the NbMo₂(0001) surface (P3̄m1) (film thickness 14.0 Å) was studied in rVV10 (remark: doubtful: it includes the strain energy of another functional's geometry), where its surface energy per unit area equals 3.38 J/m2.

As measured, ScAg (Pm-3m) has a formation enthalpy of -52.5 kJ/mol. Within r2SCAN, B2 ScAg (Pm3̄m) (remark: doubtful: it includes the strain energy of another functional's geometry) is found to have a ΔHf of -0.29 eV per atom.

In₂AlAs₃ (P3m1) was studied in PBEsol, where its ΔHf equals -0.25 eV per atom.

As measured, WTe2 (Pmn21) has a work function of 4.9 eV ((001) face, laser ARPES). Within LDA, a 2D sheet of Td-tungsten telluride (2 monolayers) (remark: doubtful: the result may have an error that comes from the set-up or the analysis) is found to have a workfunction of 3.91 eV.

Within r²SCAN+SOC, the (001) surface of TiW2 (C2/m) (9.0 Å film) is found to have a workfunction of 3.26 eV.

Within SevenNet-l3i5 (machine-learned potential), Gd8O8SeS3 (P-3m1) is found to have a ΔHf of -3.13 eV per atom.

the CdPbO₂(010) surface (P2₁/m) (film thickness 6.0 Å) was studied in MACE-MPA-0 (machine-learned potential), where its surface energy per unit area equals 0.38 J/m2.

Al₂GaAs₃ (Imm2) was studied in PBEsol, where its calculated minimum direct energy gap equals 1.371 eV.

Within LDA, a neutral Se vacancy (4-fold site) in BaFe2Se3 (Cmcm) (24-atom cell) (remark: doubtful) is found to have an average displacement of first-nearest-neighbor atoms away from the defect site of -0.158 angstrom and a largest displacement of a host atom of 0.165 angstrom.

Within r2SCAN, the neutral Sr self-interstitial (Srᵢ) in BaSrHf₂O₆ (Cmmm) (30-atom simulation cell) (remark: doubtful) is found to have a M_tot per cell of 0.222 Bohr magnetons and a largest atomic spin magnetic moment of 0.035 Bohr magnetons.

In the lab, bulk MgO (Fm-3m) shows a band gap of 7.8 eV (direct). The (110) facet of MgO (magnesia) (film thickness 10.5 Å) was studied in PBEsol, where its calculated bandgap equals 1.99 eV.

Within r2SCAN, a substitutional Ge atom (Ge_Sb) in rhombohedral antimony (1 out of 32) is found to have a ΔE_sub of 0.30 eV.

Within PBE, the NbWCr₂N₂(100) surface (P4/nmm) (film thickness 7.5 Å) (remark: doubtful) is found to have a workfunction of 4.28 eV.

Within PW91, the (111) facet of CaCl₂ (calcium chloride) (Fm3̄m) (film thickness 3.8 Å) (remark: doubtful: it includes the strain energy of another functional's geometry) is found to have a surface energy per unit area of 0.15 J/m2.

Within PET-OMAD-S (machine-learned potential), Zn₂AsBr (R3m) is found to have a ΔHf of -0.34 eV per atom.

A 2D sheet of ordered InSe₀.₅S₀.₅ (P6₃mc) (3 monolayers) was studied in r²SCAN+D3(BJ), where its calculated bandgap equals 1.34 eV.